First-principles data

HSE06 run on InAlP2 in I-42d finished: ΔEf = -0.54 eV per atom
r2SCAN+D4 run on bromellite (beryllia) finished: static dielectric constant ε0 = 6.9 [measured: static permittivity = 6.5 (298 K)]
r2SCAN+rVV10 run on 2H-MoSe2 in P63/mmc finished: atomic volume = 20.6 A^3/atom
r2SCAN run on zinc-blende InSb in F-43m finished: bulk modulus B = 44 GPa [measured: bulk modulus = 47 GPa (zincblende)]
PBEsol run on aluminum trichloride in C2/m finished: lattice parameter β = 106.53 degrees
SCAN run on V2CAs MAX phase finished: atomic volume = 11.6 A^3/atom
PBE run on lithium selenogallate in Pna21 finished: atomic volume = 24.1 A^3/atom [measured: volume = 22.98 Å³/atom (diffraction)]
SCAN run on LiBa4Ga5Se12 in P-421c finished: calculated energy gap = 2.32 eV
r2SCAN0 run on Mg3Sb2 in P-3m1 finished: calculated lowest direct bandgap = 2.75 eV
optB88-vdW, under hydrostatic pressure run on monoclinic magnesium tungsten oxide finished: bulk modulus B = 142 GPa [measured: bulk modulus = 160 GPa (wolframite, powder, high-pressure x-ray diffraction)]
vdW-DF2 run on farringtonite (tribasic magnesium phosphate) finished: calculated lowest direct bandgap = 4.86 eV
PBEsol, harmonic, on the crystal relaxed again in that run on tetragonal strontium molybdate (remark: without LO-TO splitting) finished: top zone-centre optical mode = 887 cm-1 [measured: highest zone-centre phonon = 886 cm⁻¹ (powder, FT-Raman)]
B3LYP run on alpha-phosphorus sesquisulfide in Pnma (remark: it relaxed far from the starting structure) finished: unit cell dimension a = 18.312 angstrom, lattice parameter b = 16.946 angstrom, c-axis length = 24.574 angstrom [measured: a = 10.456, b = 9.548, c = 13.625 Å (diffraction, on the paper's own axes)]
RPBE run on cobalt metatitanate in R-3 finished: atomic volume = 10.7 A^3/atom [measured: volume = 10.27 Å³/atom (diffraction)]
G0W0 from r2SCAN run on barium zinc oxysulfide in Cmcm, at the r2SCAN geometry finished: calculated lowest direct bandgap = 4.19 eV
PBE+D3 run on niobium metal finished: net magnetic moment μ = 0.00 μB/atom